{"formula": "orthorhombic As2 Ga1 In3 P2", "sg": "Amm2", "xc": "GW (G0W0 from HSE06)", "calculated minimum vertical band gap [eV]": 0.976}
{"formula": "tetragonal Cr1 Ni8 V1", "sg": "P4/m", "xc": "GGA-PBEsol", "remark": "without LO-TO splitting", "highest optical phonon frequency at Γ [cm⁻¹]": 285}
{"formula": "MgGa2SnN4", "sg": "I-42m", "xc": "PET-OMAD-S (machine-learned potential)", "polycrystalline shear modulus in the Voigt-Reuss-Hill approximation [GPa]": 76.21, "E_VRH [GPa]": 195.8, "elastic constant C11 [GPa]": 208.2, "elastic constant C12 [GPa]": 120.6, "elastic constant C13 [GPa]": 121.5, "elastic constant C33 [GPa]": 219.4}
{"formula": "VTaCSe2", "sg": "P3m1", "case": "+1.5% biaxial strain in the (11-20) plane", "xc": "r²SCAN+D3(BJ)", "volume [Å3/atom]": 16.4}
{"formula": "Cu2ZnIn2Se3S2", "sg": "Cm", "xc": "r²SCAN", "frequency of the lowest Γ-point optical mode (negative values denote imaginary frequencies) [cm⁻¹]": 42.71}
{"formula": "monoclinic Br5 Cs2 Rb2 Tl1", "sg": "C2", "xc": "MACE-MPA-0 (machine-learned potential)", "E_f [eV atom⁻¹]": -1.72}
{"formula": "monoclinic Ga1 In2 Sn3 Sr2 Zn2", "sg": "C2", "xc": "r²SCAN", "E_f [eV atom⁻¹]": -0.37}
{"formula": "orthorhombic Mg1 O4 Ti2", "sg": "Cmcm", "xc": "GFN1-xTB (tight binding)", "density of states within about 0.4 eV of the Fermi energy [states/eV per atom]": 0.968, "maximum zone-centre vibrational frequency of the computational cell [cm⁻¹]": 572.6}
{"formula": "CrAu5", "sg": "Cmmm", "xc": "GGA-PBEsol", "net magnetization [μB per atom]": 0.00}
{"formula": "tetragonal C1 O2", "sg": "P42/mnm", "xc": "SevenNet-0+D3(BJ) (machine-learned potential)", "remark": "without LO-TO splitting", "highest optical phonon frequency at Γ [cm⁻¹]": 2310, "measured": "C1 O2 (alpha-C1 O2 (cubic), Pa-3): highest zone-centre phonon = 2344 cm⁻¹ (film, 65 K, infrared transmission spectroscopy)"}
{"formula": "tetragonal Ba1 Ca1 Pd1 Sr2", "sg": "P4/mmm", "xc": "MS2", "density of states within about 0.2 eV of the Fermi energy [states/eV per atom]": 0.845}
{"formula": "CdZn3Se2Te2", "sg": "P3m1", "xc": "r²SCAN", "reciprocal of the direction-averaged inverse hole effective mass [m_0]": 0.299}
{"formula": "rhombohedral Al3 Ta2 W1", "sg": "R-3m", "case": "cell parameters taken from Hf2WAl3", "xc": "r²SCAN+SOC", "density of states within about 0.2 eV of the Fermi energy [states/eV per atom]": 0.574}
{"formula": "L12 TiAl3", "sg": "Pm-3m", "case": "+1% uniaxial deformation along [110]", "xc": "vdW-DF3-opt1", "remark": "without LO-TO splitting", "highest optical phonon frequency at Γ [cm⁻¹]": 347}
{"formula": "SrLaAg2Ga2", "sg": "P-3m1", "case": "+2.4% uniaxial strain along [11-20], other dimensions held", "xc": "GGA-PBEsol", "remark": "doubtful: it relaxed to a cell whose proportions differ from the given one's by over 8%", "frequency of the lowest Γ-point optical mode (negative values denote imaginary frequencies) [cm⁻¹]": 67.36}
{"formula": "tetragonal Cd1 S2 Se1 Zn2", "sg": "I-4m2", "case": "cell parameters taken from MgZn2S2Se", "xc": "DD-r²SCANH", "calculated minimum vertical band gap [eV]": 2.911}
{"formula": "tetragonal Ca1 Ni1 Pt1 Si2", "sg": "I-4m2", "xc": "GGA-PBEsol", "B0 [GPa]": 123}
{"formula": "tetragonal Cd1 Hg4 Te5", "sg": "I-4m2", "xc": "GGA-PBEsol", "polycrystalline shear modulus in the Voigt-Reuss-Hill approximation [GPa]": 13.98, "E_VRH [GPa]": 37.74, "elastic constant C11 [GPa]": 65.51, "elastic constant C12 [GPa]": 24.49, "elastic constant C13 [GPa]": 36.25, "elastic constant C33 [GPa]": 51.08, "measured": "Hg0.8Cd0.2Te (alloy, F-43m): Young's modulus = 48.1 GPa (single crystal, (111) face, Bridgman-grown)"}
{"formula": "GeSbSe3", "sg": "R-3", "case": "+0.5% uniaxial strain along [1-100]", "xc": "HSE06+D3(BJ)", "calculated minimum vertical band gap [eV]": 0.357, "E_strained − E_unstrained [meV/atom]": 0.130, "σ (uniaxial, tension positive) [GPa]": 0.321}
{"formula": "tetragonal Ca1 Pd2 Zr2", "sg": "I4/mmm", "xc": "r²SCAN+SOC", "volume [Å3/atom]": 23.2}
{"formula": "In6GaSbAs6", "sg": "R3m", "xc": "r²SCAN", "calculated band gap [eV]": 0.00}
{"formula": "MnFe2Co3", "sg": "P4/mmm", "xc": "PBEsol+SOC", "density of states within about 0.2 eV of the Fermi energy [states/eV per atom]": 0.552, "largest local magnetic moment (spin contribution) [μ_B]": 3.016, "maximum absolute site-resolved orbital moment m_orb [μ_B]": 0.071}
{"formula": "hexagonal Mg1 O2 Zn1", "sg": "P-6m2", "case": "+1.6% uniaxial deformation along [1-100]", "xc": "GGA-PBEsol", "calculated minimum vertical band gap [eV]": 1.869, "measured": "Mg1 O2 Zn1 (alloy, P63mc): band gap = 4.5 eV (film)"}
{"formula": "trigonal Mn3 Pb2 Sc1", "sg": "P-3m1", "xc": "TM", "remark": "not the ground state; doubtful: it includes the strain energy of another functional's geometry", "energy of mixing ΔE_mix (reference states: Sc2Pb and Mn2Pb, both in space group P63/mmc) [meV/atom]": -26.76}